First-principles data

Crystal	Symmetry	System	Method	Remark	Result	measured
strontium orthostannate (Sr2SnO4)	P42/ncm	-	TASK	-	theoretical largest spacing between adjacent energy levels near the Fermi level 4.673 eV; theoretical HOMO-LUMO energy gap ΔE_HL 4.673 eV	Sr2SnO4 (Cmce): optical gap = 4.6 eV (roughly, at an unstated temperature, by optical absorption)
Sc3InGaN5	R3m	neutral N vacancy (site 4 of 5), 40-atom cell	HSE06	-	theoretical largest spacing between adjacent energy levels near the Fermi level 0.618 eV; theoretical HOMO-LUMO energy gap ΔE_HL 0.000 eV	-
stibnite antimony sulfide	-	Mn on the Sb site (5-fold site), 1 out of 16	HSE06+D3(BJ)	doubtful	theoretical largest spacing between adjacent energy levels near the Fermi level 0.759 eV	undoped Sb2S3 (orthorhombic stibnite, Pnma): band gap = 1.7 eV (single crystal, optical absorption)
K2 Mo1 O3 S1	P-1	F on the S site, 1 out of 4	DD-RSH-CAM	doubtful	theoretical largest spacing between adjacent energy levels near the Fermi level 4.334 eV	-
LiNbO3-type ZnSnO3	R3c	Te substituting for Zn, 1 in 8	DD-RSH-CAM	-	theoretical largest spacing between adjacent energy levels near the Fermi level 1.870 eV; theoretical HOMO-LUMO energy gap ΔE_HL 0.000 eV	undoped ZnSnO3 (R3c): band gap = 3.4 eV
rutile SnO2	P42/mnm	As substituting for O, 12.5% As	HSE06	-	theoretical largest spacing between adjacent energy levels near the Fermi level 0.630 eV; theoretical HOMO-LUMO energy gap ΔE_HL 0.000 eV	undoped SnO2 (rutile, P42/mnm): band gap = 3.5 eV
Ag2 S3 Sn1 Te1 Zn1	P1	As on the Te site, 1 out of 4	HSE06	doubtful: a hybrid seldom loses a moment, so this one has probably kept a false state from its start	theoretical largest spacing between adjacent energy levels near the Fermi level 0.541 eV; theoretical HOMO-LUMO energy gap ΔE_HL 0.000 eV; M_tot per cell 0.001 μB; max. atomic spin moment m_s 0.000 μB	-
KSb	P21/c	Rb substituting for K (next to 2 K and 7 Sb), 1 in 16	HSE06@PBE	-	theoretical largest spacing between adjacent energy levels near the Fermi level 1.232 eV; theoretical HOMO-LUMO energy gap ΔE_HL 1.232 eV	undoped KSb (P21/c): band gap = 0.9 eV
C3 Lu2 N6	R32	P on the N site, 1 out of 24	r2SCAN	-	theoretical largest spacing between adjacent energy levels near the Fermi level 3.333 eV; theoretical HOMO-LUMO energy gap ΔE_HL 3.333 eV	-
Cu1 O3 Ta1	C2/m	vanadium on the Ta site (site 1 of 2), 25% V substitution	HSE06	-	theoretical largest spacing between adjacent energy levels near the Fermi level 1.874 eV; theoretical HOMO-LUMO energy gap ΔE_HL 1.874 eV	undoped Cu1 O3 Ta1 (R-3c): band gap = 2.23 eV (powder, diffuse reflectance)
silver bismuth tungstate (AgBiW2O8)	C2/m	-	HSE06	-	theoretical largest spacing between adjacent energy levels near the Fermi level 3.780 eV; theoretical HOMO-LUMO energy gap ΔE_HL 3.780 eV	-
CaB2H8	P42/m	Ba substituting for Ca, 1 in 4	RS-DDH	-	theoretical largest spacing between adjacent energy levels near the Fermi level 7.934 eV; theoretical HOMO-LUMO energy gap ΔE_HL 7.934 eV	-
Sr2MnGe2O7 melilite	-	N on the O site (site 2 of 3), 1 out of 28	HSE06	doubtful: the cell's symmetry or starting geometry may have kept it from a lower structure	theoretical largest spacing between adjacent energy levels near the Fermi level 2.272 eV; theoretical HOMO-LUMO energy gap ΔE_HL 0.094 eV	undoped Sr2MnGe2O7 (P-421m): band gap = 3.5 eV (powder, diffuse reflectance)
Be1 Cd2 O3	Cmc21	Zn on the Cd site, 1 out of 16	DD-RSH-CAM	-	theoretical largest spacing between adjacent energy levels near the Fermi level 3.368 eV; theoretical HOMO-LUMO energy gap ΔE_HL 3.368 eV	-
AlAs	P42/mnm	-	HSE06	-	theoretical largest spacing between adjacent energy levels near the Fermi level 2.074 eV; theoretical HOMO-LUMO energy gap ΔE_HL 2.074 eV	AlAs (F-43m): band gap = 2.17 eV (298 K)
As1 H1 Sr1	R3m	neutral As vacancy defect, 36-site supercell	r2SCAN	-	theoretical largest spacing between adjacent energy levels near the Fermi level 1.163 eV; theoretical HOMO-LUMO energy gap ΔE_HL 0.000 eV	-
O6 Pb2 Sn1 Ti1	R3	Bi on the Pb site (site 2 of 2), 1 out of 8	r²SCAN0	-	theoretical largest spacing between adjacent energy levels near the Fermi level 3.177 eV; theoretical HOMO-LUMO energy gap ΔE_HL 0.513 eV; M_tot per cell 1 μB; max. atomic spin moment m_s 0.243 μB	-
paraelectric SbSI	Pnma	-	HSE06+D3(BJ)	-	theoretical largest spacing between adjacent energy levels near the Fermi level 2.296 eV; theoretical HOMO-LUMO energy gap ΔE_HL 2.296 eV	optical gap = 1.95 eV (paraelectric, 300 K, optical absorption edge)
α-magnesium sesquicarbide	-	Sb on the Mg site, 1 out of 12	PBEsol	doubtful	theoretical largest spacing between adjacent energy levels near the Fermi level 0.534 eV	-
bismuth metasilicate (Bi2SiO5)	Cmc21	Ga on the Si site, 1 out of 4	HSE06	-	theoretical largest spacing between adjacent energy levels near the Fermi level 2.810 eV; theoretical HOMO-LUMO energy gap ΔE_HL 1.188 eV; M_tot per cell 1 μB; max. atomic spin moment m_s 0.200 μB	-
pyrite-type magnesium peroxide	-	Au on the Mg site, 1 out of 16	WC	-	theoretical largest spacing between adjacent energy levels near the Fermi level 1.866 eV; theoretical HOMO-LUMO energy gap ΔE_HL 0.000 eV	MgO2 (Pa-3): optical gap = 4.41 eV (nanostructure, UV-Vis absorption)
orthorhombic LaGaO3	Pnma	Al substituting for Ga, 1 in 8	r²SCAN+rVV10	-	theoretical largest spacing between adjacent energy levels near the Fermi level 4.536 eV; theoretical HOMO-LUMO energy gap ΔE_HL 4.536 eV	undoped LaGaO3 (Pnma): band gap = 4.4 eV
calcium molybdate (CaMoO4)	I41/amd	neutral Ca vacancy defect, 48-site supercell	HSE06	-	theoretical largest spacing between adjacent energy levels near the Fermi level 4.123 eV; theoretical HOMO-LUMO energy gap ΔE_HL 0.805 eV; M_tot per cell 2 μB; max. atomic spin moment m_s 0.461 μB	undoped CaMoO4 (I41/a): band gap = 4.76 eV (single crystal, optical absorption edge)
F6 Mo1 Sr1	P312	Ba on the Sr site, 1 out of 6	HSE06	doubtful	theoretical largest spacing between adjacent energy levels near the Fermi level 2.317 eV	-
silicon dioxide (SiO2)	Cc	-	N12	-	theoretical largest spacing between adjacent energy levels near the Fermi level 6.165 eV; theoretical HOMO-LUMO energy gap ΔE_HL 6.165 eV	SiO2 (quartz, P3121): band gap = 9.0 eV (approximate)
Cd2 O8 Si2 Sn1	C2/m	-	B3LYP	-	theoretical largest spacing between adjacent energy levels near the Fermi level 3.085 eV; theoretical HOMO-LUMO energy gap ΔE_HL 3.085 eV	-
Ga1 In1 N3 Sc1	C2/m	Cd on the Ga site (site 1 of 2), 1 out of 4	LDA	-	theoretical largest spacing between adjacent energy levels near the Fermi level 1.133 eV; theoretical HOMO-LUMO energy gap ΔE_HL 0.000 eV	-
alpha-molybdenum(VI) oxide	Pnma	Se on the O site (site 3 of 3), 2.08% Se substitution	HSE06	-	theoretical largest spacing between adjacent energy levels near the Fermi level 2.098 eV; theoretical HOMO-LUMO energy gap ΔE_HL 2.098 eV	undoped MoO3 (Pnma): band gap = 2.9 eV
Ag3TaSe2Te2	Cmm2	neutral Ag vacancy (site 2 of 2), 32-atom cell	r2SCAN	-	theoretical largest spacing between adjacent energy levels near the Fermi level 1.527 eV; theoretical HOMO-LUMO energy gap ΔE_HL 0.000 eV	-
Mg2HfTi3O10	Cm	V substituting for Ti (site 3 of 3), 16.7% V	PBEsol	doubtful	theoretical largest spacing between adjacent energy levels near the Fermi level 2.270 eV	-
3C-silicon carbide	-	Fe on the Si site, 1 out of 27	GW (G0W0@r²SCAN)	doubtful	theoretical largest spacing between adjacent energy levels near the Fermi level 1.217 eV	undoped SiC (3C, F-43m): band gap = 2.2 eV (298 K)
Pt1 S1 Sn1	Pca21	-	DD-RSH-CAM	-	theoretical largest spacing between adjacent energy levels near the Fermi level 0.798 eV; theoretical HOMO-LUMO energy gap ΔE_HL 0.798 eV	-